Simulation summary

crystal  symmetry  system  method  remark  result  measured
InGaAl2O6  #146  -  PBEsol  -  directional harmonic mean hole mass ⟨1/mh*⟩⁻¹ 1.782 m₀; G_Hill 99.91 GPa; Hill-averaged Young's modulus 258.4 GPa; elastic stiffness coefficient c11 382.7 GPa; elastic stiffness coefficient c12 159.9 GPa  -
Bi2Sb2Se3Te3  #6  -1.5% equibiaxial strain in (001), other strain components zero  PBEsol+D3  doubtful: the gap is so narrow that the bands may be crossed or inverted  calculated lowest direct band-gap energy E_dir 0.141 eV  -
HfTiSi2  Pmn21  +1% uniaxial strain along [100]  PBEsol  -  mean density of states in a window of roughly ±0.2 eV centred on EF 0.266 states/eV per atom; E_strain 0.939 meV/atom; uniaxial stress (+ tensile, − compressive) 2.063 GPa  -
Mg2CdZn5O8  Cm  -1% biaxial strain in the (001) plane  r²SCAN  -  directional harmonic mean hole mass ⟨1/mh*⟩⁻¹ 0.885 m₀; E_strain 1.338 meV/atom; mean biaxial stress (tension positive) -1.669 GPa  -
YLu2F9  #164  [11-20] axis strained by +3%, remaining dimensions unchanged  PBEsol  -  E_strain 4.886 meV/atom; uniaxial stress (+ tensile, − compressive) 4.425 GPa  -
LaNbO4  #115  -  MACE-MPA-0 (machine-learned potential)  without LO-TO splitting  ω_max(Γ) 618 cm-1  LaNbO4 (monoclinic fergusonite, C2/c): highest zone-centre phonon 803.4 cm⁻¹ (powder, 300 K, Raman spectroscopy)
ZrS2  #164  (0001)-plane biaxial strain: -0.5%  PBE+D3(BJ)  -  static dielectric constant ε0 37  unstrained ZrS2 (P-3m1): static permittivity 34.5 (in the basal plane, infrared reflectivity)
Fe2Cu9Bi2Sb  #38  -  PBE  -  V/N 16 Å³/atom  -
TiGaSb  Fdd2  -  MACE-MPA-0 (machine-learned potential)  -  formation enthalpy -0.3 eV/atom  -
Al2AsSb  R3m  -  PBE  -  minimum optical phonon frequency ω_min at the Γ point (imaginary modes negative) 60.53 cm-1  -
PtFe  #187  -  PBEsol  -  magnetic moment per atom 1.6 μB per atom  PtFe (L1_0, P4/mmm): saturation moment per atom 1.7 μB (approximate value, magnetometry)
AgAlO2  P63/mmc  +0.5% biaxial strain in the (0001) plane  PBEsol+D3(BJ)  doubtful  directional harmonic mean hole mass ⟨1/mh*⟩⁻¹ 2.300 m₀  -
InGaNAs  #160  uniaxially strained by +2% along [0001]  PW91  -  mean density of states in a window of roughly ±0.2 eV centred on EF 0.122 states/eV per atom  -
WMoO6  -  two-dimensional structure, +1.6% in-plane biaxial strain  LDA  doubtful  ionisation energy 8.3 eV  -
PbCdSSe  #160  uniaxially strained by +1% along [0001]  MACE-MPA-0 (machine-learned potential)  -  E_strain 0.394 meV/atom; uniaxial stress (+ tensile, − compressive) 0.494 GPa  -
Hf3ZrO8  Amm2  -  MACE-MPA-0 (machine-learned potential)  -  V/N 11 Å³/atom  -
ZrCu2Au  #225  -  SCAN  -  formation enthalpy -0.4 eV/atom  -
Co  Fm-3m  -2.4% biaxial strain in the (001) plane  PBEsol  -  V/N 10 Å³/atom  unstrained Co (Fm-3m): volume 11.13 Å³/atom (291 K, diffraction)
Fe7Ru  #187  -  PET-OMat-S (machine-learned potential)  -  G_Hill 121.0 GPa; Hill-averaged Young's modulus 267.3 GPa; elastic stiffness coefficient c11 319.1 GPa; elastic stiffness coefficient c12 54.07 GPa; elastic stiffness coefficient c13 14.37 GPa; elastic stiffness coefficient c33 231.4 GPa  -
Mg4HgTe5  Imm2  -  LDA  doubtful: the cell isn't fully relaxed  minimum optical phonon frequency ω_min at the Γ point (imaginary modes negative) 23.73 cm-1  -
zinc-blende TiC  #216  -  PBEsol  -  conduction-band effective mass 0.51 m₀  -
NiBrI  R3m  +2% biaxial strain in the (0001) plane  rev-vdW-DF2  -  maximum site-projected spin moment 1.240 μB; E_strain 5.601 meV/atom; mean biaxial stress (tension positive) 1.785 GPa  -
CuRu2P2I2  #216  uniaxially strained by -1% along [111]  PBE  doubtful  mean ε_trans 0.294 %  -
BaV6O16  #38  -  r²SCAN  -  maximum site-projected spin moment 0.000 μB  -